DFT results

| compound | symmetry | case | functional | remark | highest optical phonon frequency at Γ [cm-1] | measured |
|---|---|---|---|---|---|---|
| A15 Cr₃Si | - | (111) in-plane biaxial strain of -2% | hybrid DFT (HSE06) | without LO-TO splitting | 463 | - |
| cesium strontium magnesium sulfide Cs₂SrMg₂S₄ | C2/m, monoclinic | - | MACE-MPA-0+D3(BJ) (machine-learned potential) | without LO-TO splitting | 357 | - |
| cesium zinc thallium fluoride CsZnTlF₄ | I4mm, tetragonal | - | DFT (r2SCAN) | without LO-TO splitting | 403 | - |
| indium scandium oxide InSc₃O₆ | R3̄, rhombohedral | - | DFT (PBEsol) | without LO-TO splitting | 629 | - |
| potassium bromide KBr₂ | C2/m, monoclinic | (100) in-plane biaxial strain of +1.5% | AM05 | without LO-TO splitting | 209 | - |
| intermetallic Ni₂AuIn₂ | P3m1, trigonal | - | DFT (PBEsol) | without LO-TO splitting | 236 | - |
| calcium magnesium selenide CaMg₂Se₃ | Immm, orthorhombic | - | DFT (PBEsol) | without LO-TO splitting | 246 | - |
| LuScCu2O2S2 | P4mm | - | hybrid DFT (HSE06) | without LO-TO splitting | 580 | - |
| lithium iron fluoride LiFeF₆ | P312, trigonal | at the lattice parameters of LiRuF₆ | hybrid DFT (HSE06) | without LO-TO splitting | 682 | - |
| NiAs-type BaO | P63/mmc | +2.4% uniaxial strain along [1-100] | rigid-ion Morse (force field) | without LO-TO splitting | 461 | unstrained BaO (Fm-3m): highest zone-centre phonon 146 cm⁻¹ (infrared TO mode) |
| LaOPZn | R3̄m, rhombohedral | - | DFT (PBEsol) | without LO-TO splitting | 412 | - |
| CHf₃N₃Ti | Pmm2, orthorhombic | - | DFT (PBEsol) | without LO-TO splitting | 652 | - |